Crystal; Space group; Theory; Remark; Result; experiment
tetragonal MnIr8; I4/mmm; r²SCAN; -; "maximum magnetic moment on an individual atom 3.32 μB; μ0M 0.11 T; Fermi-level spin polarization magnitude 5 %; E(lowest non-FM order) − E(FM) 187 meV per magnetic atom"; -
cubic CuVF3; F-43m; r2SCAN+U; -; "maximum magnetic moment on an individual atom 1.90 μB; μ0M 0.41 T; Fermi-level spin polarization magnitude 100 %; E(lowest non-FM order) − E(FM) 7 meV per magnetic atom"; -
triclinic Bi2NiSiS6; P-1; r2SCAN+rVV10; -; "maximum magnetic moment on an individual atom 1.40 μB; μ0M 0.00 T; E(lowest non-FM order) − E(FM) -27 meV per magnetic atom"; -
NbRuS4; P1; r2SCAN+rVV10; the magnetic order is undecided; "maximum magnetic moment on an individual atom 0.23 μB; μ0M 0.01 T; Fermi-level spin polarization magnitude 0.00 %; E(lowest non-FM order) − E(FM) -1 meV per magnetic atom"; -
monoclinic BiNi2AlO6; P21; r2SCAN+U+rVV10; the magnetic order is undecided; "maximum magnetic moment on an individual atom 1.67 μB; μ0M 0.00 T; E(lowest non-FM order) − E(FM) -26 meV per magnetic atom"; -
Fe4GeSi; P3m1; r²SCAN; -; "maximum magnetic moment on an individual atom 2.81 μB; μ0M 1.45 T; Fermi-level spin polarization magnitude 38 %; E(lowest non-FM order) − E(FM) 24 meV per magnetic atom"; -
orthorhombic La3NiO4; Cmmm; r²SCAN; -; "maximum magnetic moment on an individual atom 0.72 μB; μ0M 0.00 T; Fermi-level spin polarization magnitude 0.00 %; E(lowest non-FM order) − E(FM) -7 meV per magnetic atom"; -
trigonal Ti3Nb2Sb; P-3m1; r²SCAN; -; "maximum magnetic moment on an individual atom 0.89 μB; μ0M 0.00 T; Fermi-level spin polarization magnitude 0.00 %"; -
trigonal FeCuC; P3m1; r²SCAN; the magnetic order is undecided; "maximum magnetic moment on an individual atom 2.85 μB; μ0M 0.97 T; Fermi-level spin polarization magnitude 50 %; E(lowest non-FM order) − E(FM) 0.0 meV per magnetic atom"; -
hexagonal Li2VMo3N6; P63/mcm; r²SCAN; -; "maximum magnetic moment on an individual atom 0.90 μB; μ0M 0.11 T; Fermi-level spin polarization magnitude 72 %; E(lowest non-FM order) − E(FM) 11 meV per magnetic atom"; -
orthorhombic Fe2Ni; Pnma; r²SCAN; -; "maximum magnetic moment on an individual atom 2.95 μB; μ0M 2.14 T; Fermi-level spin polarization magnitude 57 %; E(lowest non-FM order) − E(FM) 151 meV per magnetic atom"; -
orthorhombic CoHfO3; Pnma; r2SCAN+U; -; "maximum magnetic moment on an individual atom 2.53 μB; μ0M 0.00 T; E(lowest non-FM order) − E(FM) -30 meV per magnetic atom"; -
triclinic GaRuNbO6; P-1; r²SCAN; -; "maximum magnetic moment on an individual atom 1.00 μB; μ0M 0.01 T; Fermi-level spin polarization magnitude 52 %"; -
trigonal LaHfFe2; P3m1; r²SCAN; -; "maximum magnetic moment on an individual atom 2.71 μB; μ0M 0.53 T; Fermi-level spin polarization magnitude 12 %; E(lowest non-FM order) − E(FM) 6 meV per magnetic atom"; -
monoclinic VMoF8; C2/m; r2SCAN+U+rVV10; the magnetic order is undecided; "maximum magnetic moment on an individual atom 1.54 μB; μ0M 0.23 T; E(lowest non-FM order) − E(FM) 0.0 meV per magnetic atom"; -
tetragonal VCo4H5; I4/m; GGA-PBEsol; -; "maximum magnetic moment on an individual atom 0.45 μB; μ0M 0.28 T; Fermi-level spin polarization magnitude 75 %"; -
Ag2InSbO6; C2/c; r2SCAN+rVV10; the magnetic order is undecided; "maximum magnetic moment on an individual atom 0.20 μB; μ0M 0.00 T; Fermi-level spin polarization magnitude 91 %"; -
cubic Ti6IrCu; Pm-3; r²SCAN; -; "maximum magnetic moment on an individual atom 0.34 μB; μ0M 0.00 T; Fermi-level spin polarization magnitude 0.00 %; E(lowest non-FM order) − E(FM) -6 meV per magnetic atom"; -
tetragonal YFe; I41/amd; r²SCAN; -; "maximum magnetic moment on an individual atom 2.66 μB; μ0M 0.00 T; Fermi-level spin polarization magnitude 0.00 %; E(lowest non-FM order) − E(FM) -62 meV per magnetic atom"; -
rhombohedral CoSnF7; R-3; r2SCAN+U+rVV10; -; "maximum magnetic moment on an individual atom 2.97 μB; μ0M 0.00 T; E(lowest non-FM order) − E(FM) -2 meV per magnetic atom"; -
tetragonal BaNdV2O6; P4/mmm; r²SCAN; "4f moments left out; the magnetic order is undecided"; "maximum magnetic moment on an individual atom 1.09 μB; μ0M 0.00 T; Fermi-level spin polarization magnitude 0.00 %"; -
monoclinic Cu2TiO4; C2/c; r²SCAN; -; "maximum magnetic moment on an individual atom 0.58 μB; μ0M 0.00 T; E(lowest non-FM order) − E(FM) -76 meV per magnetic atom"; -
Cr2TiN2; C2/m; r²SCAN; -; "maximum magnetic moment on an individual atom 2.21 μB; μ0M 0.00 T; Fermi-level spin polarization magnitude 0.00 %; E(lowest non-FM order) − E(FM) -158 meV per magnetic atom"; -
monoclinic MnGa; P21; r²SCAN; -; "maximum magnetic moment on an individual atom 3.53 μB; μ0M 0.00 T; Fermi-level spin polarization magnitude 0.00 %; E(lowest non-FM order) − E(FM) -42 meV per magnetic atom"; MnGa (L1_0, P4/mmm): saturation magnetisation 0.78 T
monoclinic FeCrTe5; P21/c; r2SCAN+rVV10; -; "maximum magnetic moment on an individual atom 3.08 μB; μ0M 0.00 T; E(lowest non-FM order) − E(FM) -28 meV per magnetic atom"; -
rhombohedral VMo2Cr; R-3m; r²SCAN; -; "maximum magnetic moment on an individual atom 2.22 μB; μ0M 0.00 T; Fermi-level spin polarization magnitude 0.00 %; E(lowest non-FM order) − E(FM) -132 meV per magnetic atom"; -
trigonal CoI2O9; P-3c1; r2SCAN+U; -; "maximum magnetic moment on an individual atom 0.98 μB; μ0M 0.00 T; E(lowest non-FM order) − E(FM) -4 meV per magnetic atom"; -
GaMo3O6; P-1; r²SCAN; -; "maximum magnetic moment on an individual atom 0.10 μB; μ0M 0.01 T; Fermi-level spin polarization magnitude 14 %; E(lowest non-FM order) − E(FM) 388 meV per magnetic atom"; -
monoclinic NaAgFe2S4; Pc; HSE; -; "maximum magnetic moment on an individual atom 3.72 μB; μ0M 0.00 T; E(lowest non-FM order) − E(FM) -361 meV per magnetic atom"; -
tetragonal Mn(NH2)2; P42/nmc; r2SCAN+rVV10; -; "maximum magnetic moment on an individual atom 3.95 μB; μ0M 0.00 T; E(lowest non-FM order) − E(FM) -151 meV per magnetic atom"; -
Mg3V7Si5O20; C2/m; r2SCAN+U; -; "maximum magnetic moment on an individual atom 2.18 μB; μ0M 0.10 T; E(lowest non-FM order) − E(FM) -271 meV per magnetic atom"; -
tetragonal MnGe (manganese monogermanide); P4/mmm; r²SCAN; -; "maximum magnetic moment on an individual atom 3.80 μB; μ0M 0.00 T; Fermi-level spin polarization magnitude 0.00 %; E(lowest non-FM order) − E(FM) -146.7 meV per magnetic atom"; "MnGe (B20 cubic, P213): ordered moment 1.83 μB (for Mn, 10 K, neutron powder diffraction); MnGe (cubic B20 (FeSi type), P213): saturation moment per atom 1 μB (ceramic, high-field magnetisation)"